Simulation summary

Calculations on K$_{2}$CeCuAgS$_{4}$ (Cm) with r2SCAN yield a heat of formation of -1.34 eV per atom.
Calculations on Cd2Sn2P3Sb (C2) with revTPSS (remark: doubtful: it includes the strain energy of another functional's geometry) yield a heat of formation of -0.01 eV per atom.
With mBEEF, we obtain for TiIn$_{3}$Al$_{4}$N$_{8}$ (P3m1) (remark: doubtful: it includes the strain energy of another functional's geometry) a heat of formation of -0.86 eV per atom.
Calculations on In$_{3}$Te (Pnma) with r2SCAN (remark: doubtful: it includes the strain energy of another functional's geometry) yield a heat of formation of -0.16 eV per atom.
With HSE06, we obtain for SrCo2PAs (I4mm) (remark: doubtful: it includes the strain energy of another functional's geometry) a heat of formation of -0.58 eV per atom.
Calculations on Ru$_{3}$Rh$_{2}$Co$_{7}$ (P3m1) with MACE-MPA-0 (machine-learned potential) yield a heat of formation of 0.10 eV per atom.
Calculations on a sheet of Hf$_{2}$TiS$_{5}$Se (Cm) (1-layer) with PET-OMat-S+D3(BJ) (machine-learned potential) yield a heat of formation of -1.44 eV per atom.
Calculations on CoCuCrS$_{4}$ (P222) with HSE06 (remark: doubtful: it includes the strain energy of another functional's geometry) yield a heat of formation of -0.37 eV per atom.
With PET-OMat-S (machine-learned potential), we obtain for Cu$_{2}$AlGaSe$_{2}$Te$_{2}$ (C2) a heat of formation of -0.41 eV per atom.
Calculations on Fe$_{6}$Al$_{2}$B (P$\bar{6}$2m) with r2SCAN yield a heat of formation of -0.18 eV per atom.
Calculations on CaAgAs (P$\bar{6}$2m) with revTPSS yield a heat of formation of -0.81 eV per atom.
Calculations on cesium fluoborate (CsBF$_{4}$) (Pnma) with PBEsol yield a heat of formation of -3.07 eV per atom. Experiment gives CsBF4 (Pnma) a formation enthalpy of -1887.8 kJ/mol, or -3.261 eV/atom (298 K).
Calculations on RbNa$_{2}$Bi (Pmmn) with OFR2 (remark: doubtful: it includes the strain energy of another functional's geometry) yield a heat of formation of -0.43 eV per atom.
With PBEsol, we obtain for Sn$_{2}$SbTe$_{4}$ (Fdd2) a heat of formation of -0.14 eV per atom.
With PBEsol, we obtain for Ru$_{3}$Ni (P$\bar{6}$m2) a heat of formation of 0.07 eV per atom.
Calculations on B$_{4}$TeSe$_{3}$S$_{4}$ (P1) with vdW-DF3-opt2 (remark: doubtful: it includes the strain energy of another functional's geometry) yield a heat of formation of -0.17 eV per atom.
Calculations on Ru$_{6}$Al$_{5}$P (Immm) with SevenNet-l3i5 (machine-learned potential) yield a heat of formation of -0.72 eV per atom.
With PBEsol, we obtain for BaSrMgH6 (P3m1) a heat of formation of -0.49 eV per atom.
Calculations on ZrReS$_{4}$ (C2/m) with PET-MAD-S 1.6 (machine-learned potential) (remark: doubtful: it includes the strain energy of another functional's geometry) yield a heat of formation of -1.06 eV per atom.
Calculations on LaRhPtAl$_{2}$ (P4/nmm) with OFR2 (remark: doubtful: it includes the strain energy of another functional's geometry) yield a heat of formation of -1.06 eV per atom.
Calculations on Ag$_{3}$InGa$_{2}$Se$_{6}$ (C2/m) with PBEsol yield a heat of formation of -0.30 eV per atom.
Calculations on LaY$_{4}$As$_{5}$ (C2/m) with MACE-MPA-0 (machine-learned potential) yield a heat of formation of -1.55 eV per atom.
Calculations on Mg4Cd3Hg3S2Se8 (Pm) with PET-MAD-S 1.6 (machine-learned potential) yield a heat of formation of -0.91 eV per atom.
Calculations on Y$_{2}$InN (Cmcm) with PET-MAD-S 1.6 (machine-learned potential) yield a heat of formation of -1.25 eV per atom.
Calculations on NaSO$_{2}$Br (P2$_{1}$/m) with HSE06 (remark: doubtful: it includes the strain energy of another functional's geometry) yield a heat of formation of -1.27 eV per atom.
With SG4, we obtain for AgPbAsS$_{3}$ (P2$_{1}$/c) a heat of formation of -0.22 eV per atom.
With PET-OMat-S (machine-learned potential), we obtain for ZrTi$_{2}$In$_{5}$ (I4/mmm) a heat of formation of -0.20 eV per atom.
Calculations on ZrTi$_{2}$PdNi$_{3}$P$_{4}$ (Pm) with r2SCAN yield a heat of formation of -0.99 eV per atom.
With PBEsol, we obtain for In$_{2}$Ga$_{2}$PSb$_{3}$ (R$\bar{3}$m) a heat of formation of 0.00 eV per atom.
With r²SCAN+rVV10+SOC, we obtain for SrTaF$_{7}$ (P2$_{1}$/m) a heat of formation of -3.86 eV per atom.
Calculations on CaCrMoO₆ (Cm, monoclinic) with r2SCAN (remark: doubtful) yield a heat of formation of -2.36 eV per atom.
With vdW-DF-cx, we obtain for MnP-type iridium monosilicide (Pnma) (remark: doubtful: it includes the strain energy of another functional's geometry) a heat of formation of -0.68 eV per atom. In the lab, it shows a formation enthalpy of -127.6 kJ/mol (powder, high-temperature mixing calorimetry).